Computed values

At the r²SCAN level, MoV2Ti (Fm-3m) shows a lattice parameter a of 6.160 Å, a mass per unit volume of 6.983 g cm⁻³, a mean nearest-neighbour (NN) spacing of 2.667 Å and a shortest interatomic contact of 2.667 Å.
In experiments on Rh3La4 (I-43d), a = 8.961 Å (diffraction). At the r²SCAN level, Rh3La4 (I-43d) shows a lattice parameter a of 8.989 Å.
When In2Ba3O6 (I4/mmm) is measured, the band gap is 2.8 eV (tetragonal, powder). According to AK13, In2Ba3O6 (I4/mmm) has a theoretical bandgap of 1.95 eV.
According to MS-PBEl, a slab model of the (110) surface of AgAuCaSr (about 8 Å thick) has a WF of 2.55 eV.
According to HSE06, Ca4SbTe2Br (Cccm) has a theoretical bandgap of 1.28 eV.
According to optPBE-vdW, Bi2SnSb (C2/m) has a volume of 33.0 Å3/atom.
At the WC level, S-site Se (next to 3 W) in a sheet of SnW2TaS8 (1 in 32) (remark: doubtful: it includes the strain energy of another functional's geometry) shows a ΔE_sub of 0.63 eV.
According to LDA, a nanosheet of WAg2Se4 (I-42m) (2 layers) has a theoretical smallest valence-to-conduction band gap at the same k-point of 1.421 eV.
At the r²SCAN level, LiRh4ZnGa2 (P4/mmm) shows a volume of 13.1 Å3/atom.
According to HISS, a SrSiV2O8(10-10) slab (P-3) (9.2 Å film) has an ionization potential of 10.09 eV.
At the PBEsol level, La-site Y in AlGa4Cu3La2 (P-4m2) (1 in 8) shows a density of states within about 0.4 eV of the Fermi energy of 0.453 states/eV per atom.
At the r2SCAN+D3(BJ) level, a neutral Zr-site vacancy in VZrHfS6 (R3) (36-atom cell) shows a mean radial shift ⟨Δr⟩ of the defect's first neighbours (negative if inward) of 0.000 Å and a greatest distance moved by any host atom of 0.308 Å.
At the r²SCAN level, Pt-site Au (next to 5 Pt, 8 Sc and 1 Zn) in ZnPt4Sc5 (P4/mmm) (1 in 16) shows a ΔE_sub of 0.97 eV.
According to r²SCAN, a neutral Se-on-Sc antisite (site 2 of 3) in Sc5Se8 (C2/m) (26-atom cell) has a mean radial shift ⟨Δr⟩ of the defect's first neighbours (negative if inward) of -0.010 Å and a greatest distance moved by any host atom of 0.133 Å.
According to HSEsol, neutral antisite Lu on the Rh sublattice (next to 6 Lu and 3 Sn) in SnRhLu (P31m) (27-atom cell) has a density of states within about 0.4 eV of the Fermi energy of 0.374 states/eV per atom.
According to HSE06, a neutral Te-site vacancy (site 6 of 6) in Zn5Mg2STe6 (R3m) (42-atom cell) has a mean radial shift ⟨Δr⟩ of the defect's first neighbours (negative if inward) of -0.095 Å and a greatest distance moved by any host atom of 1.160 Å.